With DFT-PBEsol, we obtain for WNbC2 (Pmm2) a V/N of 10.8 Å^3/atom.
With DFT-HSE06, we obtain for InPS3 (Immm) a calculated band gap Eg of 2.27 eV.
With DFT-PBEsol, we obtain for SrAlInSnO6 (R3) a low-frequency dielectric constant of 12.5.
With PET-OMAD-S (machine-learned potential), we obtain for ordered Ba0.5Sr0.5Si2 (C2221) a bulk modulus of 56 GPa.
Calculations on ordered Cd0.25Zn0.75S0.75Se0.25 (R3m) with DFT-PBEsol yield an electron band mass of 0.14 m_e.
With DFT-PBEsol, we obtain for GaAl2N3 (I-4m2) (-3% biaxial strain in the (001) plane) a lattice parameter along the a axis of 3.034 Å, a c lattice constant of 13.63 Å, a crystallographic density Dx of 4.386 g/cm^3, a mean nearest-neighbour (NN) spacing of 1.886 Å, a smallest first-neighbour distance of gallium of 1.927 Å and a longest Ga–X distance (X = first-shell neighbor) of 1.927 Å.
With DFT-HSE06, we obtain for Ba2Sr2P2O (I4/mmm) a calculated minimum direct band gap of 1.255 eV.
Calculations on MnGeF6 (P-1) with evGW0@r2SCAN yield a calculated band gap Eg of 7.31 eV.
With PET-MAD-S 1.6+D3(BJ) (machine-learned potential), we obtain for YHTeSe (Pm) (remark: without LO-TO splitting) a highest Γ-point phonon frequency of 2364 cm^-1.
Calculations on MgIr2Sn2 (P-3m1) with HISS (remark: without LO-TO splitting) yield a highest Γ-point phonon frequency of 311 cm^-1.
Calculations on CaGeO2S (P4mm) with MACE-MPA-0 (machine-learned potential) yield a second-order elastic constant C44 of 43.75 GPa, a Hill-averaged Poisson ratio of 0.248, a polycrystalline longitudinal sound velocity of 6.606 km s⁻¹, a polycrystalline transverse sound velocity of 3.824 km s⁻¹ and a θD from elastic constants of 508.9 K.
Calculations on Ru2NiGa (P4/mmm) with PET-OMat-S (machine-learned potential) yield a bulk modulus of 223 GPa.
Calculations on Ni3Pd (Fmmm) with DFT-HSE06 yield a V/N of 12.4 Å^3/atom.
Calculations on MnNi5Sn2N2 (I4/mmm) with DFT-PBEsol yield a density of states within about 0.4 eV of the Fermi energy of 0.548 states/eV per atom, a spin polarization around the Fermi energy of 11.11 %, a polycrystalline shear modulus in the Voigt-Reuss-Hill approximation of 62.59 GPa, a Young's modulus (Voigt–Reuss–Hill average) of 169.5 GPa, a highest phonon frequency at q = 0 for the cell used in the calculation of 612.6 cm^-1 and a maximum local spin moment of 2.265 μB.
With MACE-MPA-0 (machine-learned potential), we obtain for SrCuGe3 (I4mm) a polycrystalline shear modulus in the Voigt-Reuss-Hill approximation of 17.78 GPa, a Young's modulus (Voigt–Reuss–Hill average) of 48.00 GPa, a second-order elastic constant C11 of 71.16 GPa, a second-order elastic constant C12 of 47.84 GPa, a second-order elastic constant C13 of 40.72 GPa and a second-order elastic constant C33 of 80.07 GPa.
Calculations on Cs2SiAs2 (Ibam) with PET-OMAD-S+D3(BJ) (machine-learned potential) yield a V/N of 32.2 Å^3/atom. In experiments on it, the volume is 35.06 Å³/atom (diffraction).